[GGA-PBE] CsInSeTe (Fmmm): conduction-band effective mass = 0.41 mₑ
[GGA-PBEsol] chalcopyrite CuInS2: cell volume per atom = 20.8 A^3/atom; vs lab value: volume = 21.22 Å³/atom (diffraction)
[PBE+U] Pb2TiSnO6 (Pmm2): conduction-band effective mass = 0.54 mₑ
[r²SCAN] delta-TiH2, -2.25% biaxial strain in the (110) plane (remark: doubtful): mean carrier speed at the Fermi energy = 2.232 10⁵ m/s